strontium titanium oxide (space group #99)
functional: MACE-MPA-0 (machine-learned potential)
volume: 12 A^3/atom
observed: SrTiO3 (Pm-3m): volume = 11.91 Å³/atom (diffraction)

ordered Sn₀.₅Ge₀.₅Se₂ (space group #65)
functional: PBE
volume: 27 A^3/atom

Ga3Al2N5 (space group I-4m2)
functional: r2SCAN
volume: 11 A^3/atom

InPS2 (space group P-6m2)
functional: PBEsol
volume: 20 A^3/atom